Task: estimate the r2SCAN result for the scandium osmium phosphide Sc$_{2}$Os$_{12}$P$_{7}$ in P$\bar{6}$, No. 174.
Answer: volume per atom 14 Å^3/atom

Task: estimate the HSE06 result for La$_{2}$SbS$_{5}$ in Pbam, No. 55.
Answer: volume per atom 23 Å^3/atom

Task: estimate the r2SCAN result for Sc$_{5}$Pt$_{2}$Bi intermetallic in I4/mcm, No. 140.
Answer: volume per atom 22 Å^3/atom

Q: What does r2SCAN give for CdI2-type titanium ditelluride?
A: The volume per atom is 29 Å^3/atom.
Experiment gives TiTe2 (P-3m1) a volume of 26.76 Å³/atom (diffraction).

Task: estimate the PBEsol result for Sc$_{3}$Sb$_{2}$Se in Immm, No. 71.
Answer: volume per atom 23 Å^3/atom

Task: estimate the r²SCANh result for BaMg$_{3}$SiN$_{4}$ in Cm, No. 8.
Answer: volume per atom 13 Å^3/atom

Task: estimate the r²SCAN+rVV10 result for the strontium indium oxide Sr$_{4}$InO$_{5}$ in I4, No. 79.
Answer: volume per atom 17 Å^3/atom

Task: estimate the r²SCAN+rVV10 result for AgHg2SbF6 in P-31m.
Answer: volume per atom 16 Å^3/atom

Task: estimate the r2SCAN result for the cobalt aluminum oxide Co$_{2}$AlO$_{4}$ in Imma, No. 74.
Answer: volume per atom 9 Å^3/atom

Task: estimate the r2SCAN result for the scandium nickel gallium silicide Sc$_{2}$NiGaSi$_{5}$ in Amm2, No. 38.
Answer: volume per atom 16 Å^3/atom

Q: What does r2SCAN give for La4CoSn8 in Pmm2?
A: The volume per atom is 28 Å^3/atom.

Q: What does HSE06 give for MgV4O10 in Amm2?
A: The volume per atom is 14 Å^3/atom.